First-principles data

Q: What does r²SCAN+U give for F4FeZn [Cmmm]?
A: The formation enthalpy is -2.56 eV per atom.

Task: estimate the r²SCAN+rVV10 result for AsNb [I41md].
Answer: average volume per atom 17.4 Å3/atom
In experiments on AsNb (I41md), the volume is 17.39 Å³/atom (diffraction).

Q: What does r²SCAN+rVV10 give for the (01-18) surface of Y3N2 [R-3m]?
A: The surface energy is 1.26 J/m^2.

Task: estimate the Boltzmann equation in r²SCAN result for CdCu2Se2SnTe2 [Fmm2] (remark: without scattering by electrons).
Answer: κL,max/κL,min at 300 K (r2SCAN, BTE) 1.22, smallest principal value of the lattice thermal conductivity tensor at 300 K from the Boltzmann transport equation with r²SCAN 3.64 W m⁻¹ K⁻¹ and r2SCAN direction-averaged lattice thermal conductivity κL at 300 K 4.13 W m⁻¹ K⁻¹

Q: What does r²SCAN+rVV10 give for BeHg3S4 [I-42m]?
A: The density ρ is 6.95 g cm⁻³, the ΔE vs. competing phases is 52 meV/atom and the cohesive energy (E_coh) is 2.74 eV per atom.

Task: estimate the linear response in r²SCAN result for Ag7Cs3 [Cmmm].
Answer: r2SCAN e-ph coupling parameter λ (incl. SOC correction, if any) 0.33

Q: What does r²SCAN+D4 give for H2I2Th [R-3m]?
A: The average volume per atom is 24.4 Å3/atom.

Task: estimate the r²SCAN+rVV10 result for the (10-1) surface of Bi3SbSe6 [P21/m].
Answer: surface energy 0.32 J/m^2

Task: estimate the BSE on r²SCAN result for O4PTm [I41/amd].
Answer: O K-edge linear dichroism 1.25 Mb and redshift of the first oxygen K-edge peak from the conduction band onset by the Bethe-Salpeter equation 0.5 eV

Task: estimate the r²SCAN+rVV10 result for LaBiSe3 [Cmcm].
Answer: K0 65 GPa

Task: estimate the HSE06 hybrid DFT result for AsO4PbRb [Pnma].
Answer: theoretical band-gap energy 4.93 eV

Q: What does r2SCAN meta-GGA give for the (30-32) surface of Hf2TaB6 [P6/mmm]?
A: The surface energy is 2.61 J/m^2.

Q: What does r2SCAN meta-GGA give for Bi2La3Se [P-3m1]?
A: The formation enthalpy is -1.61 eV per atom.

Q: What does r²SCAN, intrinsic part, bands filled at 300 K give for HfN5Zr4 [R-3m]?
A: The spin Hall conductivity σSH from the r2SCAN meta-GGA is -59 ħ/e S/cm and the r²SCAN intrinsic SHC for a spin current polarized along its flow direction is 42 ħ/e S/cm.

Task: estimate the r2SCAN meta-GGA result for a Ge2Zr3(1 1 1) slab [P4/mbm].
Answer: surface energy 1.88 J/m^2

Task: estimate the phonons alone in r²SCAN, at 300 K result for Ru3Al2Si [Immm] (spin-orbit: if heavy).
Answer: resistivity due to electron-phonon scattering at 300 K 8.28 μΩ cm and electronic mean free path ℓ at T = 300 K 11.2 nm